DFT results

Formula  Space group  Case  measured  Functional  Remark  Result
mercury sulfide (HgS)  P6_3mc  applied [11-20]–[1-100] shear of +3.38%  -  GGA-PBEsol  -  energy relative to the unstrained cell 1.246 meV/atom; shear stress 0.483 GPa
GaInNa2  F-43m  -  -  GGA-PBE  -  elastic constant C44 13.81 GPa; Poisson's ratio (Hill average) 0.317; longitudinal speed of sound in a polycrystal 2.972 km/s; transverse speed of sound in a polycrystal 1.538 km/s; elastic Debye temperature 177.9 K
Sn2SbI  P4/mmm  -  -  PET-MAD-S 1.6 (machine-learned potential)  -  lowest optical phonon at the zone centre (negative if imaginary) -93.57 cm⁻¹
AlAs2In2P  Imm2  applied [010]–[001] shear of +4.5%  -  r²SCAN  -  mean electron mass 0.08 m_e
NaS2V  C2/m  -  -  GGA-PBE  -  net moment 0.00 μB/atom
FH2In  P4/mmm  uniaxial [001] strain of +1.5%  -  r²SCAN  -  mean transverse strain -0.149 %
O3SbTi  P4mm  -  -  PET-OMat-S (machine-learned potential)  -  volume 13.5 Å³/atom
copper gallium diselenide (CuGaSe2)  P4/mmm  uniaxial [001] strain of +3%  unstrained CuGaSe2 (I-42d): volume = 21.76 Å³/atom (293 K, diffraction)  PET-MAD-S 1.6 (machine-learned potential)  -  volume 18.4 Å³/atom
As2Ga2InSb  P3m1  -  -  DFT-LDA  -  energy of formation -0.19 eV/atom
HZO (HfZrO4)  P-4m2  +1.5% biaxial strain parallel to (001), zero out-of-plane strain  -  HSE06@PBE  -  computed band gap 6.05 eV
hexagonal lanthana  -  +1% (0001) biaxial strain  La2O3 (C-form, Ia-3): optical gap = 5.6 eV (film, onset of strong absorption, UV absorption edge)  r²SCAN  -  computed smallest direct gap 4.390 eV
MoSSe  -  sheet  -  MS2  doubtful  electron affinity 3.82 eV
MoSi2Ti  Pmm2  -  -  r²SCAN  -  lattice constant a 3.120 Å; lattice constant b 4.002 Å; lattice constant c 4.652 Å; density 5.718 g/cm³; mean distance to the nearest neighbour 2.611 Å
LiAg7  Fm-3m  +1.6% uniaxial strain along [110]  -  DFT-LDA  -  volume 15.8 Å³/atom
As3Ga4Sb  R3m  -0.8% (0001) biaxial strain  -  r²SCAN  -  volume 24.0 Å³/atom
AlBNP  P-6m2  under 4 GPa pressure  -  DFT-LDA  -  computed smallest direct gap 0.565 eV
Se5TaV  Pm  under 2 GPa pressure  -  GGA-PBEsol  -  lattice constant a 6.736 Å; lattice constant b 3.704 Å; lattice constant c 7.458 Å; density 5.962 g/cm³; mean distance to the nearest neighbour 2.389 Å; shortest distance from Se to its first shell of neighbours 2.318 Å
K3Nb2O9Ta  Cm  -  -  MACE-MPA-0 (machine-learned potential)  -  shear modulus (Hill average) 37.24 GPa; Young's modulus (Hill average) 99.67 GPa; Poisson's ratio (Hill average) 0.338; longitudinal speed of sound in a polycrystal 5.442 km/s; transverse speed of sound in a polycrystal 2.690 km/s; elastic Debye temperature 377.5 K
NaYZr2O6  Amm2  at 6 GPa  -  r2SCAN+D3(BJ)  -  hole mass (harmonic mean over directions) 1.626 m_e
GdOs2Si2  I4/mmm  -  -  GGA-PBEsol  -  density of states within about 0.2 eV of the Fermi level 0.609 states/eV per atom; spin polarisation near the Fermi level -11.92 %; largest spin moment on one atom 6.801 μB
NaScTi2O6  P4/mmm  -  -  SevenNet-l3i5 (machine-learned potential)  -  volume 11.4 Å³/atom
Co3Ge2Hf3Si  P-62m  -  -  GGA-PBEsol  -  density of states at the Fermi level 0.767 states/eV per atom; spin polarisation near the Fermi level -11.37 %
silica (SiO2)  I4_1/amd  -  SiO2 (α-tridymite): formation enthalpy = -909.06 kJ/mol (298 K)  BLYP+D4  -  energy of formation -2.75 eV/atom
CGeSi8  Imm2  -  -  GFN1-xTB (tight binding)  -  shear modulus (Hill average) 50.99 GPa; Young's modulus (Hill average) 131.0 GPa; Poisson's ratio (Hill average) 0.284; Vickers hardness (empirical estimate) 7.700 GPa; longitudinal speed of sound in a polycrystal 8.029 km/s